When Ru3NiGa4 (R-3m) is calculated with r²SCAN, the density is 10.11 g/cm³, the mean distance to the nearest neighbour is 2.540 Å, the lattice constant a is 4.204 Å, the lattice constant c is 20.64 Å and the mean distance from the Ni site to its 14 nearest neighbours is 2.728 Å.

We ran r2SCAN+D3(BJ) on TaS2 (R-3m) (P = 0.5 GPa) and found that its lattice constant a is 3.357 Å, its lattice constant c is 35.59 Å, its density is 7.030 g/cm³, its mean distance to the nearest neighbour is 2.463 Å, its shortest distance from Ta to its first shell of neighbours is 2.462 Å and its longest distance from Ta to its first shell of neighbours is 2.463 Å. Measurements on TaS2 (trigonal) at ambient pressure find a density of 7.1 g/cm³ (powder, pyknometric). Measurements on TaS2 (γ, C19 type, R-3m) at ambient pressure find a = 3.32 Å (X-ray diffraction).

When Fe2InSi (P4/mmm) (ferromagnetic configuration) is calculated with RPA@PBEsol (remark: doubtful: it includes the strain energy of another functional's geometry), the energy of formation is 0.0 eV/atom.

We ran GGA-PBEsol on SnSiO3 (R3m) (remark: doubtful) and found that its shear modulus (Hill average) is 77.98 GPa, its Young's modulus (Hill average) is 204.4 GPa, its Poisson's ratio (Hill average) is 0.311, its longitudinal speed of sound in a polycrystal is 6.611 km/s, its transverse speed of sound in a polycrystal is 3.464 km/s and its elastic Debye temperature is 536.2 K.

We ran LDA on NbSn3S3Se5 (P3m1) (P = 1 GPa) and found that its density of states within about 0.4 eV of the Fermi level is 0.462 states/eV per atom.

When Pb2SnZnS4 (Pm) is calculated with r²SCAN, the volume is 28 Å³/atom.

We ran r²SCAN on NaBe4As3 (P4/mmm) and found that its volume is 16 Å³/atom.

When GdKSe2 (R-3m) (keeping the GdTlSe2 lattice) is calculated with HSE, the calculated band gap is 2.5 eV.

When MnIrCoAl (F-43m) is calculated with r²SCAN, the volume is 13 Å³/atom.

We ran GGA-PBEsol on RhIn2 (Fm-3m) and found that its bulk modulus is 108 GPa.

When rhombohedral Al4C3 (R-3m) is calculated with LDA, the hole mass (harmonic mean over directions) is 0.772 m_e.

We ran SevenNet-0 (machine-learned potential) on B8N2AsP3Sb2 (C2) and found that its bulk modulus is 112 GPa.

When Sr2CrTaO6 (P4/mbm) (spins alternating (100) planes) is calculated with B1WC, the net moment is 0.0 μB/atom.

When Ti4CuNi (P4/mmm) (P = 8 GPa) is calculated with r2SCAN+rVV10, the volume is 14 Å³/atom.

When Ba2CaSb2 (P-3m1) is calculated with GGA-PBEsol, the volume is 39 Å³/atom.

We ran r2SCAN+D3(BJ) on AsTe2 (C2/m) (-3% strain along the [100] axis, no transverse cell relaxation) (remark: doubtful: so small a gap may close between the k-points) and found that its calculated band gap is 0.0 eV.

We ran r²SCAN on NaP3O8 (C2/m) and found that its hole mass (harmonic mean over directions) is 1.614 m_e and its median energy of the optical transitions is 13.90 eV.

When Pt3Pd2In (Fddd) (P = 2.5 GPa) is calculated with PBEsol+DMFT, the largest lasting moment of a d shell in the paramagnet is 0.023 μB, the largest instantaneous moment of a d shell is 0.706 μB and the mass enhancement of the quasiparticles is 1.015.

We ran r²SCAN on MoTa3Co7Cu (P3m1) and found that its net moment is 0.9 μB/atom.

We ran GGA-PBEsol on SrPtSn (P2_13) and found that its volume is 28 Å³/atom. Experimentally, SrPtSn (Pnma) has a volume of 23.97 Å³/atom (diffraction).

When Sr2In2Bi (Cmmm) is calculated with AM05 (remark: doubtful: it includes the strain energy of another functional's geometry), the energy of formation is -0.5 eV/atom.

We ran HSE on Mn3Fe2Pt (P3m1) (remark: not the ground state) and found that its density of states within about 0.2 eV of the Fermi level is 0.456 states/eV per atom, its spin polarisation near the Fermi level is -43.32 % and its largest spin moment on one atom is 4.125 μB.

When HgPb2SnS4 (C2/m) is calculated with TM, the calculated band gap is 0.2 eV.

We ran HSE06+D3 on C4H5Cl3O3 (P-1) (at 6 GPa) and found that its calculated smallest direct gap is 6.113 eV and its hole mass (harmonic mean over directions) is 2.564 m_e.